First-principles data

[DFT-HSE06] LaBiCu2O2Te2 [#99] (remark: without LO-TO splitting): highest-frequency Γ mode without LO–TO splitting = 407 1/cm
[DFT-r2SCAN] CdS [P3121] (remark: without LO-TO splitting): highest-frequency Γ mode without LO–TO splitting = 298 1/cm; vs observed: CdS (F-43m): highest zone-centre phonon = 246 cm⁻¹ (film, 4.1 nm, 100 K, in situ resonant Raman)